DFT results

Within DFT (LDA), Cs2F2H2Mg [I4/mmm] (+1.5% uniaxial strain along [001]) is found to have a cell volume per atom of 17.8 Å^3/atom.
Within revPBE, AuCl2Na [Amm2] (remark: doubtful: it relaxed to a cell whose proportions differ from the given one's by over 8%) is found to have a cell volume per atom of 24.4 Å^3/atom.
FeSe [P4/nmm] was studied in r2SCAN+rVV10 (remark: not the ground state; doubtful), where its cell volume per atom equals 18.1 Å^3/atom. Measurements on FeSe (P4/nmm) find a volume of 19.66 Å³/atom (295 K, diffraction).
Within PET-OMAD-S (machine-learned potential), GaInNSb [P3m1] is found to have a cell volume per atom of 19.7 Å^3/atom.
Li6CS [P-6m2] was studied in DFT (r2SCAN), where its cell volume per atom equals 12.0 Å^3/atom.
Ga2CS [P3m1] was studied in DFT (LDA), where its cell volume per atom equals 15.5 Å^3/atom.
Within SevenNet-0 (machine-learned potential), InN2Sc [P4/mmm] (+3% uniaxial strain along [001]) is found to have a cell volume per atom of 12.4 Å^3/atom.
Within DFT (PBE), LaPt2Sn [P4/mmm] is found to have a cell volume per atom of 21.9 Å^3/atom.
IrCo5 [Amm2] (at 6 GPa) was studied in SevenNet-0 (machine-learned potential), where its cell volume per atom equals 11.1 Å^3/atom.
Zr2CP [P4/mmm] was studied in DFT (r2SCAN), where its cell volume per atom equals 15.9 Å^3/atom.
Ge3Pd4Si [I4mm] was studied in PBE+rVV10L, where its cell volume per atom equals 15.6 Å^3/atom.
HfPtSi [Pnma] (+1.5% biaxial strain in the (001) plane) was studied in DFT (r2SCAN), where its cell volume per atom equals 16.3 Å^3/atom. Experimentally, unstrained HfPtSi (Pnma) has a volume of 15.91 Å³/atom (diffraction).